Simulation summary

[PBE] monoclinic VNb5N3 in Cm, (010) surface, 13.7 Å thick film: work function = 3.8 eV
[PBE] orthorhombic GeSc2SeTe3 in Imm2, (100) surface, 11.6 Å thick film: mean distance to the nearest neighbour = 2.702 Å, distance between the film's outermost nuclei = 9.534 Å, shortest distance between two atoms = 2.545 Å
[PBE] ScAlO3 in R3c, (11-20) surface, 10.2 Å film: electron affinity = 2.8 eV
[PBE] alpha-Ti in P63/mmc, (0001) surface, 9.2 Å film: density of states within about 0.2 eV of the Fermi level = 1.766 states/eV per atom
[PBEsol] HfTiNbN3 in C2, P substituting for N (site 2 of 3), 1 in 15: density of states within about 0.4 eV of the Fermi level = 0.387 states/eV per atom
[revPBE] HfO2 in Pca21, (100) surface, 10.4 Å film (remark: doubtful: the cells may differ in a second way, such as a distortion that only some of them made, so their differences needn't come from the stated change): ionization potential = 7.0 eV
[TPSS] tetragonal SiS2 in I-42d, (110) surface, 7.6 Å thick film: ionization potential = 6.8 eV
[r²SCAN+D3(BJ)] HfZr2TiSe8 in P2/m, sheet, 1 layer: electron affinity = 5.3 eV
[PBE+D3(BJ)] HfZrBr8 in P2 (remark: doubtful): hole mass (harmonic mean over directions) = 1.297 m_e
[PBEsol] orthorhombic Ni3VScN5 in Amm2: density of states within about 0.4 eV of the Fermi level = 0.672 states/eV per atom, energy of mixing from ScV4N5 and ScNi4N5 in the P4/mmm structure = -72.01 meV/atom
[PBE] rhombohedral Ga2In3P4As in R3m: volume = 25 Å³ per atom
[Stillinger-Weber (force field)] tetragonal Cd3Zn2S4Te in I-4m2: bulk modulus = 69 GPa
[PBE] orthorhombic GeSnO4 in Cmmm, (010) surface, 10.0 Å thick film: ionization potential = 7.2 eV
[PBE+D3(BJ)] monoclinic SnTiSe4 in P2_1/m: mean spacing of the layers = 5.938 Å
[PBE] α-PbO2-type SnO2 in Pbcn, (100) surface, 4.7 Å film: calculated band gap = 1.4 eV [lab value: SnO2 (Pbcn): band gap 3.79 eV (film, (100) face, optical transmittance)]
[AM05] monoclinic SnGe3Si2N8 in Pm, neutral Si monovacancy (V_Si) (site 1 of 2), 28-atom simulation cell (remark: doubtful: the moment doesn't fit the electron count, so bands are partly filled on this k-mesh): net spin moment of the cell = 2.416 μB, largest spin moment on one atom = 0.580 μB